First-principles data

According to DFT-PBEsol, RuMoV$_2$ in Fm$\bar{3}$m (at 1.5 GPa) has a volume of 13 Å³ per atom. According to r2SCAN+rVV10, ReVSe$_4$ in P$\bar{6}$m2 has a magnetic moment of 0.3 μB per atom. At the rev-vdW-DF2 level, NbWS4 in P-6m2 (-1.6% biaxial strain in the (0001) plane) shows a density of states within about 0.2 eV of the Fermi level of 0.420 states/eV per atom, an energy relative to the unstrained cell of 8.489 meV/atom and a mean in-plane stress, positive in tension of -4.498 GPa. At the DFT-PBEsol level, PbSn$_2$Si$_5$ in Cmm2 (+2% biaxial strain in the (001) plane) shows a density of states within about 0.2 eV of the Fermi level of 0.087 states/eV per atom, an energy relative to the unstrained cell of 6.055 meV/atom and a mean in-plane stress, positive in tension of 1.894 GPa. According to SevenNet-l3i5 (machine-learned potential), CdZnO2 in P3m1 (-3% uniaxial strain along [0001]) has a lowest optical phonon at the zone centre (negative if imaginary) of 37.84 cm⁻¹. At the revTPSS level, tungsten tetraboride in Immm (remark: doubtful: it includes the strain energy of another functional's geometry) shows a formation energy of -0.1 eV per atom. At the rev-vdW-DF2 level, HgPbS$_2$ in R3m shows a hole mass (harmonic mean over directions) of 0.880 m_e, a shear modulus (Hill average) of 8.89 GPa, a Young's modulus (Hill average) of 24.79 GPa, an elastic constant C11 of 48.92 GPa and an elastic constant C12 of 30.74 GPa. According to DFT (r2SCAN), Ag2CuIn in P3m1 has a lattice constant a of 2.984 Å, a lattice constant c of 27.70 Å, a density of 9.190 g/cm³, a mean distance to the nearest neighbour of 2.784 Å, a shortest distance from In to its first shell of neighbours of 2.755 Å and a longest distance from In to its first shell of neighbours of 3.096 Å. At the DFT (r2SCAN) level, Sn$_3$Ge in P$\bar{4}$m2 shows a density of states within about 0.2 eV of the Fermi level of 0.045 states/eV per atom. At the PET-OMat-S (machine-learned potential) level, delta′-dititanium nitride in I4$_1$/amd (-0.5% biaxial strain in the (100) plane) shows a volume of 13 Å³ per atom. Measurements on unstrained Ti2N (I41/amd) find a volume of 12.58 Å³/atom (diffraction). According to optB88-vdW, TaSSe in P63mc (on the lattice of ReSSe) has a density of states within about 0.2 eV of the Fermi level of 1.034 states/eV per atom. At the DFT-PBEsol level, VNb$_3$Se$_6$ in P6$_3$22 shows a magnetic moment of 0.2 μB per atom.